[DFT-HSE06] Pb2MgSnSe4 [P2/m], +0.75% uniaxial strain along [010]: computed smallest direct gap = 0.233 eV
[DFT-HSE06] CuSnP2 [I-42d]: computed band gap = 0.00 eV
[SevenNet-l3i5 (machine-learned potential)] Cs2S2O5 [P1]: elastic Debye temperature = 137.4 K
[DFT-PBEsol] WSi [P213]: electron-phonon coupling constant λ = 0.913, electrons' mean free path at 300 K = 1.849 nm
[DFT-HSE06] MnSn4 [Fmmm]: density of states within about 0.4 eV of the Fermi level = 0.451 states/eV per atom, largest spin moment on one atom = 4.180 μB
[DFT-HSE06] SrAg2Zn2 [I4/mmm] (remark: doubtful: it relaxed to a cell whose proportions differ from the given one's by over 8%): formation energy = -0.19 eV per atom
[DFT-r2SCAN] CaLaRhCo [Amm2] (remark: doubtful: it relaxed to a cell whose proportions differ from the given one's by over 8%): bulk modulus = 48 GPa
[DFT-HSE06] ordered Ba0.5Sr0.5CuAs [P-3m1] (remark: without LO-TO splitting): highest zone-center phonon = 183 cm⁻¹
[DFT-HSE06] ordered Mg0.25Cd0.75Te [Pmm2]: longest distance from Te to its first shell of neighbours = 2.844 Å
[HISS+SOC] NbMoSe3Te [P3m1], -3% biaxial strain in the (0001) plane, other dimensions held: computed band gap = 0.00 eV
[SevenNet-l3i5 (machine-learned potential)] LaYFe2Ge2Si4 [Amm2], on the lattice of LaYRu2Ge2Si4: lowest optical phonon at the zone centre (negative if imaginary) = 64.47 cm⁻¹
[r2SCAN+D3(BJ)] Cu2SiCl6 [R3]: lowest optical phonon at the zone centre (negative if imaginary) = 66.83 cm⁻¹
[LAK] Ba2SrSO6 [Fm-3m], at 3 GPa: computed band gap = 4.79 eV
[PBEsol+D3(BJ)] LiF [Fm-3m]: volume = 7.8 Å³ per atom; vs measured: volume 8.17 Å³/atom (diffraction)
[DFT (LDA)] Sn3S2Se4 [P3m1] (remark: doubtful: it includes the strain energy of another functional's geometry): formation energy = -0.35 eV per atom
[DFT-HSE06] La3RhAl3Ge2 [P-62m]: volume = 22.4 Å³ per atom